formula; space group; case; method; calculated smallest direct gap [eV]; experimental value
ordered Sn₀.₅Si₀.₅O₂; Cmmm; -; hybrid DFT (HSE06); 4.024; -
SrCa₂F₆(100) slab; I4/mmm; t_film = 3.9 Å; DFT-PBEsol; 6.011; -
hexagonal cadmium telluride(11-20) slab; -; t_film = 6.9 Å; DFT-PBEsol; 1.856; CdTe (P63mc): band gap = 1.47 eV (film, UV-Vis absorption)
diamond cubic silicon(111) slab; Fd-3m; hydrogen-terminated film, 15.7 Å thick; PBE0@PBE; 3.050; bulk Si (Fd-3m): smallest direct gap = 3.4 eV (298 K, at Γ)
indium disilicate (In₂Si₂O₇); C2/m; -; HSE06@PBE; 5.018; -
BiSbSeTe₂; R3m; 2D slab, 1-layer; PBE+D3(BJ); 1.082; -
LaRhO3; Pnma; -; DFT (LDA); 0.586; band gap = 1.35 eV
tetragonal zirconia(100) slab; -; t_film = 7.2 Å; HSE06@PBE; 5.437; ZrO2 (tetragonal, P42/nmc): smallest direct gap = 5.87 eV (film, nanostructure, 5 nm layers in Al2O3 nanolaminate, Al2O3 absorption subtracted, optical transmission and reflection)
ordered GeS₀.₅Se₀.₅; P2₁/m; 2D slab, thickness of 2 layers; HSE06@PBE; 1.875; bulk GeS0.5Se0.5 (alloy, Pnma): smallest direct gap = 1.38 eV (polarised absorption and photoreflectance)
fluorite cadmium fluoride; -; -; GLLB-SC; 6.471; smallest direct gap = 8.7 eV
ordered In₀.₇₅Ga₀.₂₅N; R3m; -; r²SCAN+D4; 0.147; -
InAs; -; (110) film, about 9 Å thick; HSE06@PBE; 1.402; -
Zn₂SO; P4/mmm; -; revPBE; 1.201; -
tetragonal hafnium oxide(100) slab; -; t_film = 8.8 Å; PBE0@PBE; 5.637; bulk HfO2 (phase not stated): smallest direct gap = 5.9 eV
Zn2CdS3; Cmc21; (100) surface, 17.8 Å film; DFT-PBEsol; 1.958; -
rock-salt thallium bromide(110) slab; Fm-3m; t_film = 18.6 Å; HSE06@PBE; 2.889; bulk TlBr (Pm-3m): smallest direct gap = 3.05 eV (optical)
ordered Mg₂Si₀.₅Ge₀.₅; R-3m; -; r²SCAN+D3(BJ); 1.164; -
corundum-type In2O3; R-3c; (0001) surface, 9.7 Å film; revPBE+D3(BJ); 1.558; bulk In2O3 (cubic, Ia-3): band gap = 2.8 eV (direct)
chalcopyrite zinc silicon arsenide; -; -; HSE03; 1.609; smallest direct gap = 2.13 eV (chalcopyrite, 298 K)
Bi₃SbTe₆; Pm; 2D slab, thickness of 3 layers; HSE06@PBE; 0.643; -
zinc-blende cadmium selenide(110) slab; -; t_film = 6.6 Å; LAK; 1.926; bulk CdSe (zincblende, F-43m): band gap = 1.7 eV (300 K)
2H-tungsten ditelluride; -; -; B3LYP; 1.763; -
Li6TeO6; R-3; (10-11) surface, 15.0 Å film; HSE06@PBE; 4.360; -
wurtzite gallium arsenide(11-20) slab; -; t_film = 12.0 Å; HSE06@PBE; 1.892; bulk GaAs (F-43m): band gap = 1.43 eV (bulk)